Simulation summary

## MoSTe [F-43m]
DFT (LDA) results
volume: 21.3 Å³/atom

## stannite Cu2ZnGeS4 [I-42m]
PET-OMAD-S (machine-learned potential) results
volume: 18.2 Å³/atom

## orthorhombic strontium palladium oxide (Sr2PdO3) [Immm, no. 71]
CHGNet 0.3.0 (machine-learned potential) results
volume: 15.6 Å³/atom
experiment: volume 15.10 Å³/atom (diffraction)

## tetragonal rutile tin dioxide, relaxed from the rutile structure
DFT-PBEsol results
volume: 12.2 Å³/atom
experiment: volume 11.91 Å³/atom (diffraction)

## rhombohedral potassium niobate [R3m, no. 160]
LAK results
volume: 13.4 Å³/atom
experiment: KNbO3 (P4mm): volume 12.98 Å³/atom (diffraction)

## tetragonal PbTiO3 [P4mm], at 5 GPa
DFT (LDA) results
volume: 11.6 Å³/atom
experiment: PbTiO3 (P4mm) at ambient pressure: volume 12.66 Å³/atom (90 K, diffraction)

## cubic potassium sodium iodide (K3NaI4) [Pm-3m, no. 221]
PET-OMAD-S (machine-learned potential) results
volume: 40.7 Å³/atom

## cubic intermetallic RuCu2Al [Fm-3m, no. 225]
PW91 results
volume: 13.1 Å³/atom

## alpha-zirconium [P6_3/mmc, no. 194]
MEAM (force field) results
volume: 23.2 Å³/atom
experiment: volume 23.28 Å³/atom (diffraction)

## tetragonal iridium palladium silicide (IrPdSi2) [P4/mmm, no. 123]
DFT-PBE results
volume: 13.9 Å³/atom

## K4SeS [P4/mmm]
DFT (LDA) results
volume: 32.9 Å³/atom

## antifluorite diiridium phosphide
DFT-PBE results
volume: 14.6 Å³/atom
experiment: volume 14.19 Å³/atom (diffraction)

## cubic barium fluoride [Fm-3m, no. 225]
PBEsol+D3(BJ) results
volume: 18.8 Å³/atom
experiment: volume 19.86 Å³/atom (diffraction)

## trigonal intermetallic Pt2Cu3 [P-3m1, no. 164]
SevenNet-0 (machine-learned potential) results
volume: 15.5 Å³/atom

## tetragonal cadmium lead selenide (CdPbSe2) [P-4m2, no. 115]
PET-MAD-S 1.6 (machine-learned potential) results
volume: 34.1 Å³/atom

## fcc calcium [Fm-3m, no. 225]
PET-OMat-S (machine-learned potential) results
volume: 42.1 Å³/atom
experiment: volume 43.63 Å³/atom (299 K, diffraction)

## InB3P4 [P-43m]
BLYP results
volume: 16.1 Å³/atom

## ScAlN2 [P4/mmm], +1.2% uniaxial strain along [110]
DFT (LDA) results
volume: 9.7 Å³/atom

## cubic magnesium lead selenide (Mg3PbSe4) [P-43m, no. 215]
DFT (LDA) results
volume: 28.1 Å³/atom

## cubic titanium antimonide (Ti3Sb) [Pm-3n, no. 223]
RPBE results
volume: 18.4 Å³/atom
experiment: volume 17.76 Å³/atom (diffraction)

## rhombohedral dibarium nitride (Ba2N) [R-3m, no. 166], ε_biax = -1.2% in the (0001) plane
DFT-PBEsol results
volume: 32.6 Å³/atom
experiment: unstrained Ba2N (R-3m): volume 35.03 Å³/atom (293 K, diffraction)

## cubic perovskite cesium calcium bromide [Pm-3m, no. 221]
DFT-PBE results
volume: 38.5 Å³/atom

## indium nitride (InN), ε_biax = +1.5% in the (0001) plane
PET-MAD-S 1.6+D3(BJ) (machine-learned potential) results
volume: 15.7 Å³/atom
experiment: unstrained InN (P63mc): volume 15.39 Å³/atom (diffraction)

## rhombohedral NaNCO [R3m, no. 160], at a pressure of 8 GPa
PET-OMat-S (machine-learned potential) results
volume: 12.0 Å³/atom
experiment: NaNCO (R3m) at ambient pressure: volume 13.93 Å³/atom (diffraction)